| Compound | Symmetry | Case | measured | Theory | Cell volume per atom [A^3/atom] |
|---|---|---|---|---|---|
| Al3BN2P2 | P3m1 | - | - | vdW-DF-cx | 13.3 |
| ZnSiN2 | R-3m | under 6 GPa | - | PET-OMat-S+D3(BJ) (machine-learned potential) | 8.4 |
| chalcopyrite ZnGeP2 | - | - | volume = 20.05 Å³/atom (diffraction) | GGA-PBEsol | 19.6 |
| RbAu3Te2 | P-3m1 | - | - | r²SCAN+rVV10 | 31.9 |
| Sr2Ca2Bi2S | I4/mmm | -1.5% uniaxial strain along [001] | - | AM05 | 33.0 |
| CaTiPt2Ga | I-4m2 | - | - | HSE | 19.2 |
| NbMoSi2 | P3m1 | - | - | r²SCAN | 15.5 |
| TiMoNiAu | P4mm | - | - | SevenNet-l3i5 (machine-learned potential) | 15.4 |
| ZrTaSi | Fmmm | - | - | optB86b-vdW | 17.4 |
| beta-cristobalite-type GeO2 | I-42d | under biaxial strain of +2% in the (001) plane | unstrained GeO2 (P42/mnm): volume = 9.20 Å³/atom (diffraction) | r²SCAN | 16.4 |
| PbTe3 | P4/mmm | - | - | r²SCAN | 33.7 |
| NaAlI4 | I-4 | - | NaAlI4 (Pnma): volume = 41.29 Å³/atom (diffraction) | HSE | 50.1 |
| RbKNa2SeS | Imm2 | - | - | vdW-DF2 | 29.9 |
| InGa2B2Sb5 | R3m | - | - | r²SCAN | 25.6 |
| AlSn3Cu2 | Fmm2 | - | - | r²SCAN | 19.1 |
| scheelite-type YVO4 | - | - | YVO4 (I41/amd): volume = 13.28 Å³/atom (diffraction) | rev-vdW-DF2 | 11.9 |
| ZrIrRhIn | I-4m2 | - | - | HSE | 16.8 |
| InGaAlBSb4 | I-4 | - | - | SCAN | 27.2 |
| CsRbH2S2 | Pm | under biaxial strain of +1.5% in the (100) plane | - | HSE | 30.2 |
| Ca3NbVO8 | Cm | - | - | r²SCAN+D3(BJ) | 13.7 |
| rock-salt CaO | Fm-3m | - | volume = 13.97 Å³/atom (293 K, diffraction) | PBEsol0 | 13.5 |
| In5GaAs2Sb4 | C2 | under biaxial strain of +1.5% in the (001) plane | - | SOGGA | 31.5 |
| TaMo4 | I4/m | under biaxial strain of +1.2% in the (001) plane | - | r²SCAN | 16.3 |
| Zn2Ge2P3Sb | C2 | - | - | r²SCAN | 21.8 |